Calculated properties

Q: What does PBE+D3(BJ) give for a freestanding sheet of diantimony triselenide (Pnma) (1 layer)?
A: The ionization energy is 5.16 eV.
In the lab, Sb2Se3 (orthorhombic, Pbnm setting, Pnma) shows an ionisation energy of 5.13 eV ((100) face, XPS valence band edge and secondary electron cut-off).